Relaxed structures from a DFT study of Si on O's site in Al2O3 (R-3c)

They can include metastable forms and reference structures, such as a clean host or a free molecule. Learned potentials proposed many of the starting structures, and made any amorphous part.

A periodic cell (Al32O47Si), relaxed in r2SCAN with forces of up to 0.35 eV/Å left:
80
Lattice="-4.7595 -8.2436 0 -9.5189 0 0 -4.7595 -2.7479 -8.6638" pbc="T T T"
Al -9.545 -8.18 -8.455
Al -7.147 -4.101 -8.452
Al -14.265 -8.221 -8.434
Al -11.869 -4.088 -8.421
O -8.637 -9.518 -7.707
O -11.051 -2.587 -7.735
O -13.371 -9.59 -7.592
O -11.199 -8.322 -7.608
O -15.907 -8.243 -7.621
O -13.549 -6.691 -7.586
O -8.778 -6.714 -7.598
O -10.976 -5.464 -7.553
O -6.17 -5.431 -7.598
O -8.776 -4.224 -7.598
O -6.483 -2.6 -7.625
O -13.406 -4.04 -7.318
Al -4.935 -2.483 -6.781
Al -11.901 -6.858 -6.726
Al -7.123 -6.76 -6.742
Al -9.513 -2.761 -6.742
Al -12.006 -9.582 -6.26
Al -16.498 -9.354 -6.349
Al -9.5 -5.524 -6.263
Al -14.264 -5.436 -6.192
Si -12.639 -2.948 -5.666
O -14.907 -9.679 -5.445
O -10.398 -9.648 -5.446
O -12.656 -8.14 -5.405
O -7.863 -8.052 -5.442
O -15.195 -6.855 -5.411
O -10.431 -6.891 -5.416
O -12.621 -5.738 -5.352
O -7.87 -5.612 -5.418
O -5.642 -4.076 -5.382
O -8.069 -2.741 -5.413
O -10.096 -4.088 -5.349
Al -9.508 -8.29 -4.602
Al -14.278 -8.225 -4.555
Al -7.217 -4.137 -4.554
Al -11.71 -4.395 -4.428
Al -11.904 -6.981 -4.081
Al -7.145 -6.873 -4.092
Al -4.83 -2.899 -4.094
Al -9.512 -2.74 -4.094
O -6.226 -8.276 -3.267
O -8.786 -7.011 -3.25
O -4.027 -1.325 -3.326
O -10.971 -8.285 -3.234
O -13.556 -7.022 -3.227
O -11.147 -5.508 -3.185
O -6.439 -5.41 -3.215
O -8.605 -4.13 -3.215
O -11.125 -2.908 -3.192
O -6.449 -2.883 -3.219
O -8.791 -1.278 -3.228
O -3.854 -4.194 -3.141
Al -9.497 -5.531 -2.389
Al -4.781 -5.54 -2.392
Al -7.145 -1.392 -2.395
Al -2.399 -1.404 -2.443
Al -14.288 -8.258 -1.922
Al -9.53 -8.252 -1.94
Al -11.936 -4.125 -1.881
Al -7.145 -4.118 -1.91
O -12.637 -8.372 -1.085
O -7.877 -8.362 -1.118
O -10.238 -6.753 -1.096
O -5.522 -6.763 -1.11
O -12.828 -5.495 -1.085
O -8.073 -5.484 -1.077
O -10.261 -4.25 -1.086
O -5.511 -4.218 -1.056
O -3.104 -2.623 -1.076
O -10.419 -1.366 -1.051
O -5.677 -1.396 -1.111
O -7.889 -2.621 -1.03
Al -11.917 -6.871 -0.291
Al -7.158 -6.86 -0.263
Al -9.554 -2.795 -0.273
Al -4.76 -2.725 -0.24

A periodic cell (Al32O47Si, charge +2), relaxed in r2SCAN with forces of up to 0.19 eV/Å left:
80
Lattice="-4.7595 -8.2436 0 -9.5189 0 0 -4.7595 -2.7479 -8.6638" pbc="T T T"
Al -14.253 -8.251 -8.407
Al -9.514 -8.135 -8.446
Al -11.849 -4.179 -8.443
Al -7.172 -4.116 -8.407
Al -4.636 -2.719 -7.751
O -8.532 -9.445 -7.716
O -13.516 -4.356 -7.694
O -13.346 -9.622 -7.569
O -15.896 -8.328 -7.59
O -11.152 -8.34 -7.61
O -13.541 -6.781 -7.583
O -8.782 -6.716 -7.569
O -10.965 -5.506 -7.564
O -6.237 -5.508 -7.64
O -8.799 -4.218 -7.563
O -11.205 -2.645 -7.582
O -6.406 -2.624 -7.636
Al -11.895 -6.882 -6.729
Al -7.135 -6.854 -6.74
Al -9.529 -2.734 -6.724
Al -16.665 -9.561 -6.36
Al -11.875 -9.627 -6.261
Al -14.284 -5.528 -6.303
Al -9.526 -5.488 -6.192
O -5.532 -4.111 -5.46
O -15.054 -9.744 -5.428
O -10.295 -9.633 -5.352
O -7.89 -8.166 -5.412
O -12.623 -8.131 -5.422
O -15.212 -6.876 -5.432
O -10.452 -6.864 -5.393
O -12.647 -5.578 -5.413
O -7.863 -5.611 -5.401
O -10.296 -3.997 -5.396
O -8.053 -2.749 -5.412
Si -4.472 -2.747 -5.413
Al -14.286 -8.252 -4.63
Al -7.116 -4.113 -4.56
Al -9.526 -8.212 -4.52
Al -11.91 -4.175 -4.467
Al -11.894 -6.886 -4.085
Al -7.135 -6.859 -4.095
Al -9.529 -2.763 -4.1
O -6.206 -8.234 -3.259
O -13.54 -7.022 -3.256
O -8.587 -4.118 -3.254
O -8.801 -1.277 -3.262
O -10.996 -8.229 -3.181
O -8.781 -6.958 -3.242
O -11.138 -5.409 -3.235
O -6.396 -5.399 -3.214
O -11.202 -2.851 -3.242
O -6.405 -2.87 -3.188
O -3.776 -4.294 -3.114
O -3.997 -1.142 -3.132
Al -4.638 -2.776 -3.036
Al -4.755 -5.606 -2.382
Al -9.495 -5.489 -2.417
Al -7.174 -1.378 -2.418
Al -2.329 -1.318 -2.383
Al -14.277 -8.263 -2.024
Al -9.503 -8.19 -1.882
Al -11.86 -4.175 -1.884
Al -7.157 -4.143 -1.921
O -3.196 -2.645 -1.166
O -7.852 -8.347 -1.05
O -5.466 -6.805 -1.054
O -10.228 -6.75 -1.061
O -12.806 -5.496 -1.082
O -8.056 -5.496 -1.08
O -10.229 -4.245 -1.099
O -5.464 -4.186 -1.109
O -7.854 -2.646 -1.11
O -10.426 -1.358 -1.069
O -5.663 -1.393 -1.093
O -12.706 -8.352 -1.001
Al -11.861 -6.818 -0.281
Al -9.503 -2.802 -0.279
Al -7.156 -6.848 -0.239
Al -4.758 -2.727 -0.132

A periodic cell (Al32O47Si, charge +3, atomic moments summing to 0.5 μB), relaxed in r2SCAN with forces of up to 0.36 eV/Å left:
80
Lattice="-4.7595 -8.2436 0 -9.5189 0 0 -4.7595 -2.7479 -8.6638" pbc="T T T"
Al -14.27 -8.244 -8.401
Al -9.48 -8.182 -8.388
Al -11.865 -4.185 -8.402
Al -7.202 -4.113 -8.386
Al -4.758 -2.749 -8.29
O -13.349 -9.616 -7.576
O -8.588 -9.608 -7.644
O -15.926 -8.354 -7.585
O -11.148 -8.334 -7.634
O -13.544 -6.751 -7.583
O -10.967 -5.509 -7.552
O -6.239 -5.496 -7.646
O -13.537 -4.244 -7.642
O -11.182 -2.664 -7.602
O -6.417 -2.629 -7.64
O -8.777 -6.739 -7.549
O -8.807 -4.228 -7.549
Al -11.894 -6.888 -6.73
Al -7.118 -6.861 -6.73
Al -9.526 -2.729 -6.725
Al -16.689 -9.611 -6.313
Al -11.851 -9.646 -6.281
Al -14.27 -5.478 -6.299
Al -9.514 -5.489 -6.15
O -5.512 -4.051 -5.474
O -15.043 -9.748 -5.44
O -10.234 -9.638 -5.429
O -7.877 -8.151 -5.411
O -12.603 -8.138 -5.444
O -15.198 -6.854 -5.448
O -10.444 -6.867 -5.387
O -12.636 -5.575 -5.412
O -7.845 -5.599 -5.392
O -10.276 -3.997 -5.389
O -8.043 -2.746 -5.417
Si -4.505 -2.737 -5.208
Al -14.277 -8.247 -4.706
Al -7.106 -4.098 -4.554
Al -9.511 -8.217 -4.53
Al -11.878 -4.172 -4.485
Al -11.881 -6.886 -4.096
Al -7.132 -6.847 -4.1
Al -9.52 -2.762 -4.105
O -6.205 -8.233 -3.283
O -13.536 -7 -3.282
O -8.794 -1.27 -3.287
O -10.993 -8.245 -3.193
O -8.778 -6.966 -3.241
O -11.148 -5.406 -3.229
O -6.381 -5.4 -3.204
O -8.592 -4.119 -3.247
O -6.441 -2.869 -3.181
O -11.185 -2.837 -3.232
O -3.998 -1.181 -3.157
O -3.776 -4.224 -3.131
Al -4.721 -2.761 -2.675
Al -4.732 -5.58 -2.398
Al -9.5 -5.493 -2.416
Al -7.189 -1.378 -2.424
Al -2.337 -1.311 -2.408
Al -14.267 -8.254 -2.151
Al -9.498 -8.181 -1.904
Al -11.855 -4.183 -1.887
Al -7.185 -4.14 -1.921
O -5.439 -4.149 -1.151
O -3.209 -2.648 -1.163
O -7.852 -8.36 -1.063
O -10.234 -6.755 -1.066
O -12.823 -5.512 -1.052
O -8.063 -5.494 -1.081
O -10.235 -4.242 -1.085
O -7.86 -2.63 -1.079
O -5.625 -1.449 -1.145
O -12.731 -8.345 -1.015
O -5.44 -6.868 -1.019
O -10.37 -1.29 -1.024
Al -11.847 -6.837 -0.243
Al -7.19 -6.844 -0.237
Al -9.504 -2.808 -0.25
Al -4.759 -2.746 -0.057

A periodic cell (Al76O113Si, charge +3, atomic moments summing to 0.5 μB), relaxed in r2SCAN:
190
Lattice="7.1392 9.6176 4.3319 11.8987 -1.3739 -4.3319 -4.7595 10.9915 -4.3319" pbc="T T T"
Al 7.134 9.615 -8.257
O 8.058 11.036 -7.654
O 7.903 8.117 -7.634
O 5.456 9.713 -7.641
Al 7.135 6.862 -6.295
Al 4.783 10.976 -6.282
Al 9.501 11.012 -6.318
O 6.388 8.315 -5.472
O 8.786 4.233 -5.415
O 6.224 5.501 -5.419
O 10.964 5.491 -5.413
O 4.044 6.77 -5.416
O 8.773 6.784 -5.412
O 1.652 8.364 -5.412
O 11.132 8.354 -5.412
O 3.863 9.621 -5.414
O 1.647 10.878 -5.414
O 11.124 10.873 -5.415
O 6.421 10.963 -5.437
O 4.041 12.458 -5.414
O 8.776 12.453 -5.41
O 6.215 13.741 -5.41
O 10.972 13.739 -5.417
O 8.794 14.996 -5.415
Si 7.403 9.626 -5.226
Al 7.133 4.118 -4.572
Al 11.901 4.138 -4.575
Al 0.012 8.234 -4.575
Al 4.772 8.255 -4.558
Al 2.382 12.357 -4.576
Al 11.887 12.364 -4.574
Al 9.503 16.481 -4.572
Al 9.549 8.172 -4.49
Al 7.135 12.407 -4.536
Al 11.884 1.456 -4.083
Al 4.763 5.506 -4.094
Al 9.52 5.457 -4.084
Al -2.319 9.576 -4.079
Al 2.367 9.617 -4.09
Al 11.88 9.618 -4.094
Al 4.753 13.729 -4.088
Al 9.528 13.755 -4.087
Al 11.834 17.821 -4.076
O 8.048 -0.006 -3.256
O 10.237 1.253 -3.272
O 10.445 4.099 -3.253
O 12.629 5.376 -3.25
O 0.706 9.51 -3.251
O 10.205 9.495 -3.265
O -1.656 13.642 -3.261
O 10.257 15.238 -3.255
O 15.017 15.216 -3.255
O 12.831 16.477 -3.279
O 7.861 2.841 -3.244
O 12.64 2.874 -3.248
O 5.685 4.13 -3.242
O 7.877 5.347 -3.24
O 3.114 5.399 -3.246
O 10.265 6.942 -3.229
O 0.722 6.984 -3.25
O 5.488 6.99 -3.239
O -1.454 8.22 -3.246
O 3.289 8.247 -3.243
O 12.794 8.243 -3.246
O 5.432 9.52 -3.186
O -1.686 11.106 -3.242
O 3.081 11.103 -3.243
O 12.604 11.1 -3.245
O 7.921 11.193 -3.161
O 0.904 12.369 -3.244
O 5.69 12.373 -3.229
O 10.454 12.388 -3.244
O 3.104 13.612 -3.241
O 12.635 13.627 -3.246
O 7.877 13.655 -3.239
O 5.492 15.21 -3.239
O 8.065 16.494 -3.248
O 10.226 17.754 -3.247
O 8.108 8.106 -3.14
Al 7.175 9.602 -2.731
Al 9.513 2.731 -2.401
Al 4.764 2.76 -2.401
Al 14.287 2.766 -2.402
Al 7.119 6.763 -2.393
Al 11.919 6.846 -2.403
Al -2.376 6.85 -2.401
Al 2.36 6.871 -2.413
Al -0.016 10.997 -2.405
Al 4.699 11.035 -2.411
Al 9.589 11.033 -2.402
Al 14.258 10.988 -2.402
Al 2.381 15.095 -2.398
Al 7.147 15.14 -2.407
Al 11.904 15.114 -2.407
Al 9.508 19.242 -2.397
Al 4.762 0.008 -1.923
Al 2.395 4.146 -1.929
Al 7.144 4.086 -1.92
Al 11.895 4.116 -1.922
Al -0.009 8.243 -1.926
Al 4.686 8.245 -1.918
Al 9.545 8.151 -1.879
Al 14.25 8.25 -1.928
Al 2.353 12.365 -1.922
Al 7.174 12.435 -1.901
Al 11.912 12.384 -1.922
Al 16.642 12.359 -1.925
Al 0.006 16.479 -1.923
Al 4.762 16.457 -1.921
Al 9.527 16.493 -1.919
O 6.435 8.234 -1.182
O 8.666 9.689 -1.201
O 6.29 10.919 -1.175
O 4.024 1.484 -1.088
O 6.213 2.741 -1.077
O 1.445 2.766 -1.117
O -0.736 3.985 -1.087
O 4.034 4.014 -1.073
O 8.786 3.993 -1.074
O 1.648 5.612 -1.085
O 6.406 5.617 -1.071
O 11.174 5.6 -1.08
O 15.952 5.62 -1.086
O 3.834 6.874 -1.071
O 13.353 6.868 -1.084
O 1.637 8.133 -1.087
O 11.163 8.131 -1.07
O 15.919 8.117 -1.112
O 4.01 9.744 -1.054
O 13.535 9.729 -1.076
O 1.429 10.994 -1.079
O 10.951 10.974 -1.082
O 15.727 10.986 -1.094
O 4.042 12.242 -1.076
O 13.543 12.249 -1.077
O 1.642 13.843 -1.076
O 6.412 13.855 -1.065
O 11.176 13.857 -1.08
O 3.834 15.1 -1.07
O 8.599 15.124 -1.084
O 1.652 16.369 -1.09
O 6.409 16.378 -1.081
O 4.042 17.972 -1.107
O 6.188 19.255 -1.078
O 8.59 6.828 -1.024
O 8.812 12.263 -1.039
Al 2.409 1.444 -0.265
Al 2.41 17.791 -0.252
Al 4.748 5.498 -0.233
Al 9.538 5.456 -0.224
Al 2.343 9.616 -0.238
Al 7.127 9.615 -0.162
Al 11.896 9.61 -0.232
Al 16.577 9.619 -0.247
Al 4.761 13.74 -0.233
Al 9.533 13.774 -0.234
Al 4.776 2.761 0.247
Al 2.37 6.868 0.235
Al 11.903 6.863 0.245
Al 4.7 10.988 0.248
Al 14.255 10.994 0.249
Al 2.379 15.086 0.249
Al 7.138 15.122 0.24
Al 7.169 6.815 0.265
Al 9.542 11.048 0.261
O 5.494 4.249 1.084
O 3.315 5.513 1.091
O 8.069 5.47 1.105
O 10.258 6.737 1.085
O 5.516 6.806 1.09
O 3.08 8.356 1.077
O 7.87 8.354 1.074
O 12.603 8.361 1.094
O 5.674 9.611 1.073
O 10.376 9.618 1.084
O 3.079 10.878 1.088
O 7.862 10.882 1.071
O 12.6 10.878 1.082
O 5.511 12.425 1.086
O 10.259 12.497 1.095
O 3.307 13.718 1.084
O 8.07 13.761 1.079
O 5.49 14.979 1.093
Al 4.696 8.246 1.911
Al 9.542 8.191 1.913
Al 7.165 12.414 1.91
Al 7.134 9.617 2.261
O 6.314 8.334 3.345
O 8.66 9.546 3.343
O 6.435 10.977 3.337

A periodic cell (Al32O47Si, charge +6), relaxed in r2SCAN with forces of up to 0.24 eV/Å left:
80
Lattice="-4.7595 -8.2436 0 -9.5189 0 0 -4.7595 -2.7479 -8.6638" pbc="T T T"
Al -9.519 -5.489 -8.565
Al -14.234 -8.22 -8.405
Al -9.495 -8.197 -8.4
Al -11.869 -4.151 -8.37
Al -7.18 -4.117 -8.413
Al -4.759 -2.724 -8.207
O -15.917 -8.275 -7.66
O -6.445 -2.625 -7.673
O -13.354 -9.628 -7.604
O -8.542 -9.589 -7.633
O -11.148 -8.332 -7.639
O -13.527 -6.722 -7.592
O -6.22 -5.456 -7.629
O -13.522 -4.216 -7.616
O -11.183 -2.635 -7.57
O -8.784 -6.763 -7.536
O -10.976 -5.482 -7.518
O -8.775 -4.225 -7.527
Al -7.103 -6.806 -6.751
Al -11.908 -6.891 -6.737
Al -9.509 -2.729 -6.731
Al -16.556 -9.444 -6.434
Al -11.87 -9.638 -6.33
Al -14.261 -5.428 -6.283
Al -9.537 -5.504 -6.112
O -15.197 -6.831 -5.451
O -15.039 -9.738 -5.45
O -10.223 -9.682 -5.445
O -7.852 -8.18 -5.43
O -12.597 -8.145 -5.448
O -10.46 -6.87 -5.375
O -7.88 -5.656 -5.392
O -12.631 -5.554 -5.401
O -10.262 -4 -5.371
O -5.531 -4 -5.393
O -8.033 -2.751 -5.412
Al -14.267 -8.23 -4.711
Al -9.495 -8.208 -4.611
Al -7.225 -4.199 -4.602
Si -5.075 -2.707 -4.517
Al -11.779 -4.295 -4.438
Al -11.882 -6.945 -4.099
Al -7.115 -6.887 -4.111
Al -9.503 -2.739 -4.111
O -4.032 -1.571 -3.483
O -3.967 -4.005 -3.405
O -6.201 -8.255 -3.303
O -8.776 -7.059 -3.253
O -13.533 -6.997 -3.296
O -8.558 -4.114 -3.252
O -6.266 -2.784 -3.287
O -8.786 -1.266 -3.288
O -10.946 -8.281 -3.19
O -11.181 -5.432 -3.182
O -6.408 -5.385 -3.21
O -11.185 -2.893 -3.247
Al -4.737 -5.566 -2.482
Al -2.31 -1.348 -2.479
Al -9.477 -5.515 -2.418
Al -7.207 -1.346 -2.415
Al -4.701 -2.77 -2.227
Al -14.274 -8.249 -2.134
Al -9.549 -8.126 -1.879
Al -7.202 -4.193 -1.894
Al -11.757 -4.161 -1.836
O -7.88 -8.429 -1.178
O -12.854 -5.45 -1.151
O -5.442 -4.101 -1.165
O -3.204 -2.691 -1.158
O -5.534 -1.466 -1.155
O -10.25 -6.722 -1.073
O -8.061 -5.536 -1.099
O -10.163 -4.221 -1.097
O -7.794 -2.62 -1.121
O -12.694 -8.346 -1.025
O -5.429 -6.858 -1.019
O -10.369 -1.303 -1.037
Al -7.189 -6.883 -0.273
Al -11.874 -6.804 -0.309
Al -9.466 -2.781 -0.247

A periodic cell (Al32O47Si, charge +2), relaxed in r2SCAN with forces of up to 0.42 eV/Å left:
80
Lattice="-4.7595 -8.2436 0 -9.5189 0 0 -4.7595 -2.7479 -8.6638" pbc="T T T"
Al -14.267 -8.246 -8.4
Al -9.506 -8.141 -8.385
Al -11.842 -4.178 -8.402
Al -7.203 -4.135 -8.368
Al -4.737 -2.735 -8.264
O -8.591 -9.541 -7.708
O -13.529 -4.273 -7.672
O -13.351 -9.613 -7.566
O -15.917 -8.346 -7.579
O -11.163 -8.345 -7.609
O -13.54 -6.762 -7.575
O -6.227 -5.515 -7.635
O -11.182 -2.644 -7.608
O -6.412 -2.633 -7.636
O -8.779 -6.717 -7.545
O -10.967 -5.513 -7.548
O -8.817 -4.221 -7.541
Al -11.894 -6.884 -6.719
Al -7.129 -6.867 -6.725
Al -9.534 -2.723 -6.721
Al -16.712 -9.625 -6.339
Al -11.844 -9.64 -6.269
Al -14.284 -5.496 -6.303
Al -9.524 -5.48 -6.182
O -5.533 -4.06 -5.536
O -15.05 -9.748 -5.432
O -10.237 -9.621 -5.421
O -7.881 -8.152 -5.407
O -12.61 -8.132 -5.427
O -15.204 -6.863 -5.435
O -10.452 -6.858 -5.382
O -12.653 -5.563 -5.4
O -7.852 -5.601 -5.393
O -10.296 -3.992 -5.381
O -8.047 -2.742 -5.412
Si -4.406 -2.737 -5.426
Al -14.284 -8.254 -4.689
Al -7.098 -4.101 -4.572
Al -9.515 -8.213 -4.523
Al -11.915 -4.16 -4.449
Al -11.888 -6.877 -4.079
Al -7.136 -6.854 -4.092
Al -9.526 -2.768 -4.098
O -6.212 -8.247 -3.269
O -13.544 -7.005 -3.265
O -8.783 -1.28 -3.275
O -11 -8.241 -3.185
O -8.779 -6.96 -3.236
O -11.142 -5.404 -3.219
O -6.375 -5.402 -3.206
O -8.582 -4.119 -3.247
O -6.417 -2.882 -3.172
O -11.198 -2.832 -3.217
Al -4.648 -2.787 -3.227
O -4.007 -1.148 -3.103
O -3.763 -4.279 -3.044
Al -9.496 -5.489 -2.414
Al -7.161 -1.393 -2.398
Al -2.35 -1.316 -2.356
Al -4.745 -5.591 -2.34
Al -14.268 -8.268 -2.137
Al -9.513 -8.196 -1.872
Al -7.153 -4.145 -1.91
Al -11.865 -4.167 -1.844
O -10.236 -6.745 -1.062
O -8.058 -5.497 -1.077
O -10.225 -4.24 -1.083
O -5.473 -4.229 -1.067
O -7.856 -2.642 -1.087
O -3.135 -2.626 -1.085
O -5.682 -1.386 -1.073
O -7.859 -8.35 -1.038
O -12.746 -8.341 -1.004
O -5.456 -6.882 -1.024
O -12.811 -5.507 -1.037
O -10.363 -1.295 -1.018
Al -9.492 -2.809 -0.251
Al -11.854 -6.826 -0.246
Al -7.188 -6.848 -0.224
Al -4.764 -2.738 -0.145

A periodic cell (Al32O47Si, charge +3, net moment 1 μB), relaxed in HSE06:
80
Lattice="-4.7595 -8.2436 0 -9.5189 0 0 -4.7595 -2.7479 -8.6638" pbc="T T T"
Al -14.272 -8.244 -8.4
Al -9.48 -8.181 -8.389
Al -11.864 -4.185 -8.402
Al -7.203 -4.113 -8.387
Al -4.757 -2.748 -8.292
O -13.347 -9.615 -7.576
O -8.588 -9.606 -7.644
O -15.928 -8.359 -7.58
O -11.15 -8.334 -7.633
O -13.547 -6.75 -7.581
O -6.239 -5.495 -7.645
O -13.536 -4.243 -7.644
O -11.184 -2.662 -7.6
O -6.417 -2.629 -7.641
O -8.778 -6.738 -7.546
O -10.966 -5.508 -7.548
O -8.806 -4.229 -7.546
Al -11.896 -6.887 -6.73
Al -7.117 -6.861 -6.729
Al -9.527 -2.728 -6.726
Al -16.689 -9.618 -6.31
Al -11.854 -9.642 -6.283
Al -14.272 -5.477 -6.299
Al -9.513 -5.49 -6.146
O -5.513 -4.045 -5.475
O -15.039 -9.749 -5.442
O -10.233 -9.645 -5.433
O -7.876 -8.157 -5.411
O -12.603 -8.136 -5.444
O -15.199 -6.853 -5.448
O -10.446 -6.869 -5.386
O -12.636 -5.571 -5.412
O -7.844 -5.602 -5.392
O -10.272 -3.997 -5.387
O -8.041 -2.746 -5.417
Si -4.498 -2.739 -5.211
Al -14.277 -8.247 -4.712
Al -7.109 -4.102 -4.553
Al -9.512 -8.218 -4.531
Al -11.877 -4.167 -4.489
Al -11.881 -6.886 -4.096
Al -7.133 -6.848 -4.1
Al -9.522 -2.762 -4.104
O -6.203 -8.235 -3.288
O -13.538 -6.999 -3.285
O -8.792 -1.269 -3.291
O -10.993 -8.245 -3.196
O -8.78 -6.967 -3.242
O -11.149 -5.4 -3.233
O -6.383 -5.399 -3.205
O -8.589 -4.119 -3.248
O -6.441 -2.867 -3.179
O -11.186 -2.838 -3.233
O -3.997 -1.179 -3.153
O -3.774 -4.227 -3.131
Al -4.718 -2.761 -2.68
Al -4.733 -5.581 -2.396
Al -9.5 -5.492 -2.417
Al -7.188 -1.378 -2.421
Al -2.335 -1.31 -2.407
Al -14.267 -8.254 -2.157
Al -9.497 -8.184 -1.902
Al -11.858 -4.182 -1.884
Al -7.182 -4.136 -1.919
O -3.21 -2.647 -1.163
O -7.852 -8.361 -1.062
O -10.236 -6.753 -1.067
O -12.824 -5.512 -1.051
O -8.063 -5.493 -1.08
O -10.236 -4.242 -1.084
O -5.438 -4.152 -1.149
O -7.86 -2.629 -1.079
O -5.627 -1.448 -1.142
O -12.736 -8.347 -1.013
O -5.437 -6.871 -1.018
O -10.369 -1.288 -1.023
Al -11.851 -6.839 -0.244
Al -7.188 -6.847 -0.238
Al -9.501 -2.805 -0.248
Al -4.761 -2.746 -0.056

A periodic cell (Al32O47Si, charge +3, net moment 1 μB), relaxed in DD-RSH-CAM with forces of up to 0.13 eV/Å left:
80
Lattice="-4.7595 -8.2436 0 -9.5189 0 0 -4.7595 -2.7479 -8.6638" pbc="T T T"
Al -14.27 -8.244 -8.403
Al -9.476 -8.182 -8.391
Al -11.87 -4.184 -8.402
Al -7.201 -4.106 -8.389
Al -4.754 -2.746 -8.307
O -8.582 -9.608 -7.664
O -13.545 -4.243 -7.663
O -6.411 -2.621 -7.658
O -13.343 -9.614 -7.579
O -15.929 -8.358 -7.584
O -11.148 -8.334 -7.634
O -13.55 -6.746 -7.582
O -6.239 -5.49 -7.644
O -11.182 -2.657 -7.601
O -8.782 -6.736 -7.549
O -10.964 -5.505 -7.549
O -8.804 -4.231 -7.548
Al -11.896 -6.886 -6.73
Al -7.119 -6.855 -6.731
Al -9.525 -2.729 -6.727
Al -16.678 -9.598 -6.326
Al -11.858 -9.637 -6.289
Al -14.272 -5.475 -6.301
Al -9.512 -5.491 -6.145
O -15.203 -6.856 -5.453
O -5.521 -4.048 -5.472
O -15.032 -9.747 -5.45
O -10.242 -9.646 -5.432
O -7.877 -8.154 -5.414
O -12.607 -8.13 -5.449
O -10.449 -6.866 -5.383
O -12.635 -5.574 -5.408
O -7.847 -5.608 -5.388
O -10.264 -4 -5.38
O -8.039 -2.745 -5.418
Si -4.531 -2.741 -5.207
Al -14.277 -8.245 -4.715
Al -9.514 -8.22 -4.529
Al -11.862 -4.187 -4.473
Al -7.116 -4.107 -4.547
Al -11.882 -6.894 -4.095
Al -7.133 -6.849 -4.099
Al -9.519 -2.761 -4.104
O -6.2 -8.238 -3.287
O -13.54 -7.002 -3.282
O -8.792 -1.266 -3.288
O -10.993 -8.25 -3.196
O -8.783 -6.971 -3.242
O -11.148 -5.403 -3.228
O -6.383 -5.4 -3.204
O -8.586 -4.121 -3.245
O -6.439 -2.876 -3.158
O -11.183 -2.842 -3.233
O -3.767 -4.223 -3.114
O -4.003 -1.177 -3.133
Al -4.714 -2.762 -2.677
Al -4.727 -5.578 -2.396
Al -9.498 -5.494 -2.415
Al -7.188 -1.385 -2.417
Al -2.34 -1.309 -2.406
Al -14.268 -8.255 -2.16
Al -9.497 -8.187 -1.9
Al -11.859 -4.182 -1.879
Al -7.18 -4.136 -1.915
O -3.212 -2.644 -1.162
O -7.851 -8.359 -1.061
O -10.235 -6.754 -1.067
O -12.821 -5.511 -1.052
O -8.064 -5.494 -1.08
O -10.235 -4.242 -1.083
O -5.434 -4.153 -1.146
O -7.861 -2.631 -1.077
O -5.632 -1.449 -1.138
O -12.737 -8.349 -1.015
O -5.433 -6.87 -1.02
O -10.37 -1.284 -1.026
Al -11.853 -6.838 -0.249
Al -7.186 -6.848 -0.24
Al -9.502 -2.803 -0.249
Al -4.762 -2.744 -0.054

A periodic cell (Al32O47Si, charge +3, atomic moments summing to 0.5 μB), relaxed in r2SCAN:
80
Lattice="-4.7595 -8.2436 0 -9.5189 0 0 -4.7595 -2.7479 -8.6638" pbc="T T T"
Al -14.26 -8.248 -8.412
Al -9.493 -8.157 -8.434
Al -11.853 -4.187 -8.424
Al -7.189 -4.118 -8.408
Al -4.718 -2.735 -8.147
O -8.535 -9.511 -7.698
O -13.514 -4.319 -7.675
O -13.35 -9.62 -7.581
O -15.908 -8.337 -7.596
O -11.142 -8.338 -7.625
O -13.539 -6.773 -7.588
O -6.234 -5.495 -7.634
O -11.187 -2.658 -7.598
O -6.443 -2.627 -7.649
O -8.777 -6.739 -7.545
O -10.964 -5.506 -7.542
O -8.792 -4.224 -7.539
Al -11.892 -6.892 -6.729
Al -7.121 -6.854 -6.733
Al -9.522 -2.733 -6.725
Al -16.641 -9.575 -6.339
Al -11.867 -9.639 -6.276
Al -14.271 -5.522 -6.3
Al -9.518 -5.493 -6.12
Si -4.492 -2.757 -5.62
O -15.032 -9.744 -5.441
O -10.271 -9.694 -5.356
O -7.878 -8.168 -5.416
O -12.604 -8.141 -5.437
O -15.204 -6.871 -5.442
O -10.439 -6.888 -5.382
O -12.635 -5.587 -5.419
O -7.842 -5.603 -5.386
O -5.473 -4.098 -5.398
O -10.282 -3.993 -5.389
O -8.041 -2.751 -5.412
Al -14.273 -8.25 -4.682
Al -9.511 -8.262 -4.53
Al -11.932 -4.12 -4.522
Al -7.093 -4.096 -4.547
Al -11.877 -6.878 -4.101
Al -7.136 -6.851 -4.1
Al -9.527 -2.767 -4.104
O -6.207 -8.228 -3.281
O -13.536 -6.999 -3.283
O -8.589 -4.123 -3.254
O -8.808 -1.266 -3.284
O -10.999 -8.243 -3.185
O -8.785 -6.986 -3.248
O -11.169 -5.379 -3.25
O -6.39 -5.403 -3.197
O -3.828 -4.132 -3.187
O -6.417 -2.864 -3.191
O -11.181 -2.831 -3.227
O -4.017 -1.25 -3.187
Al -4.757 -2.746 -2.539
Al -4.721 -5.558 -2.441
Al -9.512 -5.494 -2.43
Al -7.204 -1.382 -2.443
Al -2.344 -1.309 -2.427
Al -14.28 -8.245 -2.109
Al -9.502 -8.184 -1.918
Al -11.849 -4.153 -1.924
Al -7.19 -4.145 -1.929
O -3.217 -2.647 -1.153
O -7.861 -8.363 -1.086
O -10.237 -6.752 -1.082
O -12.823 -5.479 -1.114
O -8.063 -5.499 -1.086
O -10.236 -4.241 -1.098
O -5.438 -4.123 -1.148
O -7.853 -2.633 -1.104
O -5.609 -1.46 -1.142
O -12.727 -8.346 -1.004
O -5.439 -6.842 -1.018
O -10.386 -1.3 -1.023
Al -11.856 -6.809 -0.28
Al -9.498 -2.81 -0.263
Al -7.184 -6.854 -0.246
Al -4.748 -2.737 -0.01
